DFT results

We ran r2SCAN meta-GGA on IrCuAl2 in Cmme, orthorhombic and found that its cell volume per atom is 13.3 A^3/atom.

We ran GGA-PBEsol on Cu4P2O9 in Pnma (remark: doubtful) and found that its cell volume per atom is 11.3 A^3/atom. Experiment gives Cu4P2O9 (P-1) a volume of 11.21 Å³/atom (diffraction).

When GaAlNAs in P3m1, trigonal is calculated with OFR2, the cell volume per atom is 16.5 A^3/atom.

We ran MACE-MPA-0 (machine-learned potential) on Cs2FeBrF6 in I4/mmm, tetragonal (+1.2% uniaxial strain along [110]) and found that its cell volume per atom is 20.9 A^3/atom.

When PdHg6 in R-3m is calculated with GGA-PBEsol, the cell volume per atom is 27.1 A^3/atom.

We ran BEEF-vdW on NbSn2S2Se4 in P3m1, trigonal and found that its cell volume per atom is 25.4 A^3/atom.

We ran PET-OMat-S (machine-learned potential) on La2GdAg in I4/mmm and found that its cell volume per atom is 31.1 A^3/atom.

We ran GGA-PBEsol on BaPb2Nb2O8 in R3m, rhombohedral and found that its cell volume per atom is 16.6 A^3/atom.

We ran r2SCAN meta-GGA on SrNiCuSi in P63mc, hexagonal (+1.6% uniaxial strain along [11-20]) and found that its cell volume per atom is 19.1 A^3/atom.

We ran PET-OMAD-S+D3(BJ) (machine-learned potential) on ordered Sn0.25Ge0.75P in Pm, monoclinic and found that its cell volume per atom is 21.3 A^3/atom.

We ran r2SCAN meta-GGA on TaMo8 in I4/mmm, tetragonal (at 4.5 GPa) and found that its cell volume per atom is 15.7 A^3/atom.

We ran r2SCAN meta-GGA on Ta5Cr4 in I4/mmm, tetragonal and found that its cell volume per atom is 15.1 A^3/atom.

When K2InGaTe4 in I-4, tetragonal (I-4 order with 33% unlike pairs) is calculated with r2SCAN meta-GGA, the cell volume per atom is 38.9 A^3/atom.

When MgCu4P2 in R-3m (+1% uniaxial strain along [11-20]) is calculated with r2SCAN meta-GGA, the cell volume per atom is 13.7 A^3/atom.

We ran GAM on LaSi3 in Pm-3m and found that its cell volume per atom is 16.3 A^3/atom.

When NbTaW4CN5 in Pm, monoclinic is calculated with MACE-MPA-0 (machine-learned potential), the cell volume per atom is 10.3 A^3/atom.

We ran r2SCAN meta-GGA on Fe2Ni5Pd5 in Pmm2 (Pmm2 order with 38% unlike pairs) and found that its cell volume per atom is 12.7 A^3/atom.

We ran rVV10 on C5H8NO3PS in P21/c, monoclinic and found that its cell volume per atom is 10.2 A^3/atom. Experimentally, it has a volume of 10.47 Å³/atom (180 K, diffraction).

We ran r2SCAN-L on TaAsP in P2/c, monoclinic (-1.6% uniaxial strain along [010]) and found that its cell volume per atom is 17.0 A^3/atom.

We ran HSE06 hybrid DFT on AgYS2 in R3m, rhombohedral and found that its cell volume per atom is 23.8 A^3/atom.

We ran r2SCAN+D3(BJ) on P2S3O2 in C2/c and found that its cell volume per atom is 18.8 A^3/atom.

When Pt5InAl4 in P4/mmm is calculated with PET-OMAD-S (machine-learned potential), the cell volume per atom is 15.0 A^3/atom.

We ran GGA-PBEsol on Pb5HgS6 in C2/m (-0.8% biaxial strain in the (001) plane) and found that its cell volume per atom is 24.6 A^3/atom.

When TaWIrNi5 in Amm2, orthorhombic is calculated with r2SCAN+rVV10, the cell volume per atom is 12.2 A^3/atom.

When Ir3Ga in Fm-3m, cubic is calculated with BEEF-vdW, the cell volume per atom is 15.0 A^3/atom.

When MgIn2HfO6 in R-3, rhombohedral is calculated with GGA-PBEsol, the cell volume per atom is 12.4 A^3/atom.

We ran CHGNet 0.3.0 (machine-learned potential) on cerium fluorosulfide in P4/nmm, tetragonal and found that its cell volume per atom is 18.2 A^3/atom. Experiment gives it a volume of 18.58 Å³/atom (diffraction).

When Ga2AlN2P in Imm2, orthorhombic is calculated with PET-MAD-S 1.6 (machine-learned potential), the cell volume per atom is 13.7 A^3/atom.

We ran GGA-PBEsol on Zr2CN in C2/m, monoclinic and found that its cell volume per atom is 12.3 A^3/atom.

We ran GGA-PBEsol on Sc2Cu4SiGeC2 in Amm2, orthorhombic and found that its cell volume per atom is 13.1 A^3/atom.

When Co4PtSi5 in P4/m, tetragonal is calculated with SevenNet-l3i5 (machine-learned potential), the cell volume per atom is 11.4 A^3/atom.

When LaAsO4 in I41/amd (-2% biaxial strain in the (001) plane) is calculated with HSE06 hybrid DFT, the cell volume per atom is 14.6 A^3/atom.